Computed values

* Ti5Co4Cu in P4/mmm: DFT (r2SCAN) cell parameter a 3.007 Å, lattice constant c 14.99 Å, density 6.599 g/cm^3, average nearest-neighbour interatomic distance 2.594 Å, shortest nearest-neighbor distance 2.586 Å
* ordered GaSe0.75S0.25 in P-6m2, neutral gallium-on-selenium antisite defect (site 3 of 3), 48-atom cell, chemical potentials of the pure elements: r²SCAN+D3(BJ)-ATM ΔEf 3.42 eV
* In4NPAs2 in P-42m, germanium incorporated on the arsenic sublattice, 1-in-8 replacement: DFT (r2SCAN) substitutional energy 1.44 eV
* RuRh5Al6 in Immm: DFT (PBEsol) lowest Γ-point phonon frequency excluding acoustic modes (imaginary reported as negative) 139.8 cm-1
* Ga4NP3(11-20) slab in P3m1, 5.5 Å thick film: PET-OMat-S (machine-learned potential) E_surf 0.56 J/m2
* CaPdGa2Ge in I4mm: DFT-LDA D(E) averaged from about 0.2 eV below to about 0.2 eV above EF 0.318 states/eV per atom
* InAl2P3(0 1 0) slab in Cc, 11.9 Å thick film: N12 (remark: doubtful: it includes the strain energy of another functional's geometry) E_surf 0.76 J/m2
* FePd6Al in P4/mmm, neutral Al-on-Fe antisite, 32-atom cell, from the pure elements: DFT (PBEsol) ΔEf -2.19 eV
* Ta3NbC(1 1 0) slab in C2/m, 9.4 Å thick film: r²SCAN+SOC vacuum work function 3.51 eV
* Mg2Hf2Pt3 in R3m, cadmium incorporated on the magnesium sublattice (13-fold site), 1-in-8 replacement: DFT (r2SCAN) substitutional energy 0.78 eV
* V5Cr3(1 1 0) slab in P4/mmm, 4.1 Å thick film: DFT (r2SCAN) (remark: doubtful) D(E) averaged from about 0.2 eV below to about 0.2 eV above EF 1.522 states/eV per atom
* PdTeSe in P21/m, (010) surface, 5.9 Å film: DFT (r2SCAN) E_surf 0.67 J/m2
* Y5TeSe5(1 0 0) slab in C2/m, 12.2 Å thick film: TM D(E) averaged from about 0.2 eV below to about 0.2 eV above EF 0.511 states/eV per atom
* PrAu2In in Fm-3m: hybrid DFT (HSE06) magnetic moment per atom 0.52 μB/atom
* WAl5 in P6_322: HISS D(E) averaged from about 0.4 eV below to about 0.4 eV above EF 0.140 states/eV per atom
* Mg5Bi(10-10) slab in R32, 6.4 Å thick film: DFT (PBEsol) calculated bandgap energy 0.00 eV
* RuWO5 in Pmma: hybrid DFT (HSE06) (remark: doubtful: the average over energy may be far from the value at the Fermi level itself, and can even change the other way) D(E) averaged from about 0.4 eV below to about 0.4 eV above EF 0.126 states/eV per atom
* MgCu4Zn3 in P4/mmm, neutral Zn vacancy (site 3 of 3), 32-atom cell: DFT (PBEsol) D(E) averaged from about 0.4 eV below to about 0.4 eV above EF 0.267 states/eV per atom
* KNaLaNbO5(1 0 0) slab in P4/nmm, 8.6 Å thick film: DFT (PBEsol) ionization potential 4.29 eV
* ZrCoBi in F-43m: DFT (PBEsol) G_VRH 69.72 GPa, isotropic Young's modulus in the Voigt–Reuss–Hill (VRH) scheme 178.2 GPa, C11 261.2 GPa, C12 70.17 GPa, C44 56.37 GPa, νH 0.278; vs experiment: Poisson's ratio = 0.278 (polycrystal, 295 K, ultrasonic speeds of sound)
* MnSn2O2Cl2 in C2/m, two-dimensional crystal, 1L nanosheet: DFT-LDA (remark: not the ground state) ionization potential 4.95 eV
* Ti4W4C5 in R3m, vanadium incorporated on the titanium sublattice (3-fold site), 1-in-8 replacement: hybrid DFT (HSE06) substitutional energy 0.82 eV
* SnPSe3 in P21/c, Si substituting for Sn, 1 in 8: r²SCAN+rVV10 substitutional energy 1.44 eV
* Mn3FePt4Ni5 in Cm: PET-OMat-S (machine-learned potential) (remark: not the ground state) S-wave velocity of the polycrystalline material 2.409 km/s, Debye temperature from elastic constants 340.0 K
* Ti3NbFe2(1 1 0) slab in P4/mmm, 8.3 Å thick film: MGGAC vacuum work function 4.45 eV
* Ta4MoS3Se7 in R3m, neutral Se vacancy (site 6 of 7), 45-atom cell: r²SCAN+D3(BJ) average outward breathing displacement of the defect's nearest neighbours 0.264 Å, maximum host-atom displacement 0.625 Å
* Ag2CdGeS4 in Pmn21: LC-ωPBE calculated maximum gap around the Fermi energy 6.691 eV, calculated E_gap (HOMO-LUMO) 6.691 eV; vs experiment: Ag2CdGeS4 (orthorhombic, Pna2_1, Pna21): band gap = 2.32 eV
* Li2O(1 0 0) slab in P4_2/mnm, 10.7 Å thick film: DFT (PBEsol) electron affinity (EA) 1.08 eV
* LiCu2TaSe2S2 in P2: DFT (PBEsol) average distance from Se to its 4 nearest neighbors 2.495 Å, average distance from S to its 4 nearest neighbors 2.349 Å
* NiCu3Ag3Zn in Amm2: DFT-LDA calculated bandgap energy 0.00 eV
* ZrBrCl in R3m: HSE06+D3(BJ) electron effective mass m* 0.66 m_0
* La2Cu3Ge in Fmmm, neutral lanthanum monovacancy (next to 8 Cu and 4 Ge), supercell size: 36 atoms: DFT (r2SCAN) average outward breathing displacement of the defect's nearest neighbours -0.015 Å, maximum host-atom displacement 0.097 Å